## KTe [Pbam], biaxially strained by -2.4% in the (001) plane
r2SCAN+D3(BJ) results
mean atomic volume: 33.4 Å³ per atom
experiment: unstrained KTe (P63/mmc): volume = 42.70 Å³/atom (diffraction)

## YZrBi [I4/mmm]
DFT-PBEsol results
mean atomic volume: 25.5 Å³ per atom